DFT results

Q: What does r²SCAN+D3(BJ)-ATM give for TiNbLaKO6 (F-43m, no. 216)?
A: The computed Eg is 0.00 eV.

Q: What does MS0 give for USb (Fm-3m)?
A: The heat of formation is 0.12 eV per atom.
In the lab, it shows a formation enthalpy of -138.5 kJ/mol (298.15 K, direct reaction calorimetry).

Task: estimate the AM05 result for CaC2-type SrC2.
Answer: computed Eg 1.43 eV

Q: What does MS1 give for Sc2InSe (R3m)?
A: The electronic density of states near the Fermi level (within about 0.2 eV) is 0.618 states/eV per atom and the avg. Fermi velocity vF is 3.565 10⁵ m/s.

Q: What does r²SCAN give for Au3Pt2Fe4 (Imm2, no. 44)?
A: The computed Eg is 0.00 eV.

Task: estimate the PBEsol result for CdZn3S4 (I-42m).
Answer: cell volume per atom 20.5 A^3/atom

Q: What does r²SCAN give for HfCdF6 (P4/mmm, no. 123) (under biaxial strain of -1.5% in the (001) plane)?
A: The lattice parameter a is 4.127 angstrom, the length of lattice vector c is 8.916 angstrom, the calculated density is 4.428 g/cm^3, the average nearest-neighbor distance is 2.004 angstrom, the shortest F–neighbor distance in the first coordination shell is 1.906 angstrom and the maximum distance from F to its first-shell neighbors is 2.063 angstrom.

Q: What does rev-vdW-DF2 give for BiOF (R-3m, no. 166)?
A: The computed Eg is 2.71 eV.
Measurements on BiOF (P4/nmm) find a band gap of 3.93 eV (powder, diffuse reflectance).

Task: estimate the PBEsol result for Co3NbSi2 (P4/mmm, no. 123) (lattice fixed to that of NbCo3Al2).
Answer: spectral reflectance at 589 nm 53.93 %, n(589 nm) 3.441, extinction coefficient κ (λ = 589 nm) 3.187, n(193 nm) 2.348 and extinction coefficient κ (λ = 193 nm) 2.581

Task: estimate the PBEsol result for Ag2CaBaAs2 (P-3m1, no. 164).
Answer: Voigt–Reuss–Hill shear modulus 33.25 GPa, Young's modulus E in the Hill approximation 83.46 GPa, elastic constant C11 130.8 GPa, elastic constant C12 47.65 GPa, elastic constant C13 31.86 GPa and elastic constant C33 64.23 GPa

Task: estimate the r²SCAN result for Al3AgMg4 (P4/mmm, no. 123).
Answer: bulk modulus B 62 GPa

Q: What does PET-MAD-S 1.6 (machine-learned potential) give for PtTi5 (Cmmm, no. 65) (uniaxial strain ∥ [010]: +1%)?
A: The cell volume per atom is 16.6 A^3/atom.